Q: What does r2SCAN meta-GGA give for Sr5Si3 in I4/mcm (remark: another defect is cheaper)?
A: The formation energy of the most stable exchange antisite pair is 2.98 eV.

Task: estimate the r2SCAN meta-GGA result for a Hf3Ge2(001) slab in P4/mbm.
Answer: r²SCAN adsorption energy E_ads of molecularly adsorbed H2O -1.19 eV

Q: What does r2SCAN+rVV10 give for Y2P4O13 in C2221?
A: The ρ is 3.27 g cm⁻³, the energy relative to competing phases is 9 meV/atom and the energy of cohesion is 6.09 eV atom⁻¹.

Q: What does DFT (PBEsol) give for EuPd3B in Pm-3m?
A: The max. atomic moment is 6.61 μ_B, the saturation magnetic polarisation J_s is 0.00 T, the magnitude of the spin polarization at the Fermi level is 0.00 % and the energy of the lowest non-ferromagnetic order relative to the ferromagnetic state is -10 meV per magnetic atom.

Task: estimate the r2SCAN+rVV10 result for Cd4Te6O13Cl6 in P-1.
Answer: G-modulus 19 GPa and Young's modulus E 48 GPa

Q: What does r2SCAN meta-GGA give for Fe5Ni in Cmmm?
A: The B_0 is 185 GPa.

Q: What does r2SCAN+rVV10 give for ordered Hg0.25Cd0.75Te in I-42m?
A: The volume per atom is 34.6 Å3/atom.

Q: What does r2SCAN+U give for Ba2MnO3 in C2/c?
A: The volume per atom is 17.8 Å3/atom.
In experiments on Ba2MnO3 (Cc), the volume is 17.88 Å³/atom (diffraction).

Q: What does r2SCAN meta-GGA give for LuPt2Ge in Cmcm?
A: The ρ is 15.18 g cm⁻³, the energy relative to competing phases is -33 meV/atom, the energy of cohesion is 5.97 eV atom⁻¹ and the electronic density of states at the Fermi level N(E_F) is 0.30 per eV per atom.

Task: estimate the r2SCAN+U result for NbMo2O6 in P4_2nm.
Answer: ρ 5.94 g cm⁻³ and energy relative to competing phases 11 meV/atom

Task: estimate the r2SCAN meta-GGA result for Ca3Ni6Sb4As2 in Immm.
Answer: net magnetic moment μ 0.00 μB per atom

Q: What does the study of adsorption in HSE06 (starting from r2SCAN+rVV10's structures) give for a GeSb2Se4(0001) slab in R-3m (slab: large)?
A: The E_ads of CO (HSE06) is 0.01 eV.

Task: estimate the r2SCAN meta-GGA result for fergusonite lutetium niobate.
Answer: r2SCAN-calculated ε_inf 4.62

Task: estimate the r2SCAN meta-GGA result for the (10-1) surface of Ba24FeSn7O40 in C2.
Answer: surface energy per unit area 0.76 J m⁻²

Task: estimate the r2SCAN+D3 result for As2Te2S in R-3m.
Answer: exfoliation energy normalised by in-plane area 22.0 meV/Å^2

Task: estimate the r2SCAN meta-GGA result for Ga4GeSb2Se in I-4.
Answer: ρ 5.33 g cm⁻³, energy relative to competing phases 18 meV/atom and energy of cohesion 3.13 eV atom⁻¹